- GeO₈SiSn₂ [Cmmm, #65]: PBE V/N 10.7 Å³/atom
- VS₂ (vanadium disulfide) [P-3m1, #164]: PBE+D3(BJ) lattice parameter along the a axis 3.138 Å, unit-cell edge length c 5.611 Å, volumetric mass density 3.992 g cm⁻³, average nearest-neighbour interatomic distance 2.332 Å, d_min(V–first shell) 2.332 Å, longest V bond length in the first coordination shell 2.332 Å; vs lab value: a = 3.23 Å